Formula	Symmetry	System	lab value	Functional	Remark	Result
YSc6AlN8	C2/m	neutral N vacancy (next to 5 Sc and 1 Y), 32-atom cell	-	DFT-PBEsol	-	calculated widest gap near the Fermi level 0.493 eV; calculated gap between filled and empty levels 0.000 eV
AlBN2	P3m1	neutral N vacancy (V_{N}) (next to 1 Al and 3 B), 36-atom cell, from the pure elements	-	optB86b-vdW	doubtful: it includes the strain energy of another functional's geometry	formation energy 5.05 eV
HfTiCN	R-3m	-	-	DFT-PBE	-	density of states within about 0.4 eV of the Fermi level 0.309 states/eV per atom
WZ AlAs	-	-	AlAs (F-43m): band gap = 2.16 eV (approximate)	DFT-PBEsol	-	calculated widest gap near the Fermi level 1.648 eV; calculated gap between filled and empty levels 1.648 eV
body-centered tetragonal In	-	-	volume = 25.49 Å³/atom (diffraction)	DFT-PBE	-	volume 27.5 Å³ per atom
hafnium zirconium nitride (Hf3Zr2N5)	R-3m	-	-	revPBE	-	density of states within about 0.4 eV of the Fermi level 0.320 states/eV per atom
vanadium niobium oxide (VNbO4)	F222	-	-	DFT-PBEsol	-	volume 11.9 Å³ per atom
BC2N	P222_1	(110) surface, 10.2 Å film	bulk BC2N (phase not stated): band gap = 2.0 eV	MS2	-	calculated band gap 0.65 eV
titanium ruthenium oxide (TiRuO4)	-	thin film exposing the (010) face, about 13 Å thick ({110} on the underlying tetragonal axes)	-	DFT (r2SCAN)	doubtful	work function 5.92 eV
SiAsPO7	P2_1	-	-	MACE-MPA-0 (machine-learned potential)	-	transverse speed of sound in a polycrystal 4.619 km/s; elastic Debye temperature 695.8 K
Sn3O4	P42/mbc	-	-	DFT-PBE	-	mean electron effective mass 0.30 electron masses
Rh-Al compound Rh3Al	P6_3/mmc	neutral Al antisite on the Rh site (Al_{Rh}), 24-atom cell	-	WC	-	density of states within about 0.4 eV of the Fermi level 0.958 states/eV per atom
ZrTiSi4	P2/c	neutral O interstitial, 36-atom cell	-	DFT (r2SCAN)	-	density of states within about 0.4 eV of the Fermi level 0.306 states/eV per atom
Al-Sn compound Al3Sn	I4/mmm	neutral Al vacancy (V_{Al}) (site 1 of 2), 32-atom cell	-	LAK	-	density of states within about 0.4 eV of the Fermi level 0.446 states/eV per atom
CdSnSeTe	R3m	(11-20) surface, 8.5 Å film	-	DFT-PBEsol	-	ionization potential 4.53 eV
scandium indium nitride (ScInN2)	P3m1	-	-	PET-OMAD-S (machine-learned potential)	without LO-TO splitting	highest zone-center phonon frequency 574 cm⁻¹